First-principles data

Task: estimate the DFT-HSE06 result for GaN in R3m.
Answer: theoretical VBM–CBM gap 3.1 eV
Experiment gives GaN (wurtzite, P63mc) a band gap of 3.51 eV (2 K).